{"compound": "Au2CaSnSe2Te2", "space_group": "C2", "method": "PBEsol", "remark": "doubtful: the cells may differ in a second way, such as a distortion that only some of them made, so their differences needn't come from the stated change", "ΔHf [eV/atom]": -0.47}
{"compound": "Cu2CdSiSe2Te2", "space_group": "#5", "method": "MACE-MPA-0 (machine-learned potential)", "ΔHf [eV/atom]": -0.29}
{"compound": "B2Al4P5As", "space_group": "P3m1", "method": "LDA", "ΔHf [eV/atom]": -0.24}
{"compound": "MgAu5", "space_group": "#189", "method": "r²SCAN", "ΔHf [eV/atom]": -0.26}
{"compound": "ordered Ta0.5Nb0.5Mo4", "space_group": "#2", "method": "r²SCAN", "ΔHf [eV/atom]": -0.09}
{"compound": "BeZnPb2P2As2", "space_group": "#1", "method": "r²SCAN", "ΔHf [eV/atom]": -0.11}
{"compound": "Ag3AuS2", "space_group": "#166", "method": "MACE-MPA-0 (machine-learned potential)", "ΔHf [eV/atom]": -0.07}
{"compound": "Ti4BN3", "space_group": "#221", "method": "RPA@r2SCAN", "ΔHf [eV/atom]": -1.47}
{"compound": "ordered Hf0.5Zr0.5B2", "space_group": "#71", "method": "PBEsol", "ΔHf [eV/atom]": -1.08}
{"compound": "RbAlSi", "space_group": "#194", "method": "r2SCAN+D3(BJ)", "ΔHf [eV/atom]": -0.07}
{"compound": "Ta2Pt", "space_group": "#140", "method": "PET-OMat-S (machine-learned potential)", "ΔHf [eV/atom]": -0.43}
{"compound": "A15 Cr3Ge", "method": "RPA@r2SCAN", "ΔHf [eV/atom]": -0.14}
{"compound": "MgHfNiPd", "space_group": "#35", "method": "SevenNet-l3i5 (machine-learned potential)", "ΔHf [eV/atom]": -0.54}
{"compound": "B2Al4AsSb5", "space_group": "#156", "method": "PET-OMat-S (machine-learned potential)", "ΔHf [eV/atom]": 0.13}
{"compound": "Ti2MoWGe4Si4", "space_group": "#21", "method": "BLYP+SOC", "remark": "doubtful: it includes the strain energy of another functional's geometry", "ΔHf [eV/atom]": 0.06}
{"compound": "TiFeB2", "space_group": "Amm2", "method": "RPA@PBEsol", "remark": "doubtful: it includes the strain energy of another functional's geometry", "ΔHf [eV/atom]": -0.60}
{"compound": "Cs2Te5", "space_group": "C2/m", "method": "PET-OMAD-S (machine-learned potential)", "ΔHf [eV/atom]": -0.57}
{"compound": "BeHgZn3S3Te2", "space_group": "#8", "method": "HSE06", "ΔHf [eV/atom]": -0.64}
{"compound": "BaMgHg2Al2", "space_group": "#164", "method": "r2SCAN+SOC", "ΔHf [eV/atom]": -0.36}
{"compound": "ZnAlBS4", "space_group": "#82", "method": "SevenNet-0 (machine-learned potential)", "ΔHf [eV/atom]": -0.74}
{"compound": "InAl3N3As", "space_group": "P3m1", "method": "PBEsol", "ΔHf [eV/atom]": -0.60}
{"compound": "Fe4Cu5", "space_group": "#139", "method": "r²SCAN", "ΔHf [eV/atom]": 0.12}
{"compound": "NaInTe2", "space_group": "#5", "method": "r²SCAN", "ΔHf [eV/atom]": -0.73}
{"compound": "Sn7SSe5Te", "space_group": "R3m", "method": "PBEsol", "ΔHf [eV/atom]": -0.43}
{"compound": "RbAu3S2", "space_group": "P-3m1", "method": "PET-MAD-S 1.6+D3(BJ) (machine-learned potential)", "ΔHf [eV/atom]": -0.52}
{"compound": "Mg2Cd2BeTe5", "space_group": "R3m", "method": "PBEsol", "ΔHf [eV/atom]": -0.49}
{"compound": "Al2Sn4O11", "space_group": "#2", "method": "SCAN+rVV10", "ΔHf [eV/atom]": -2.25}
{"compound": "tetragonal strontium molybdate", "method": "r²SCAN", "ΔHf [eV/atom]": -2.77, "experiment": "formation enthalpy = -1549 kJ/mol (298 K, Kubaschewski's thermochemical tables)"}
{"compound": "ZnGaAlS2O2", "space_group": "#5", "method": "r²SCAN", "ΔHf [eV/atom]": -1.61}
{"compound": "RbCd2BO3Br2", "space_group": "#155", "method": "LDA", "ΔHf [eV/atom]": -1.75}
{"compound": "Mo4Ir3Rh", "space_group": "#139", "method": "PET-OMAD-S (machine-learned potential)", "ΔHf [eV/atom]": -0.27}
{"compound": "Cd3HgZn2Te3Se3", "space_group": "#8", "method": "r2SCAN+SOC", "ΔHf [eV/atom]": -0.58}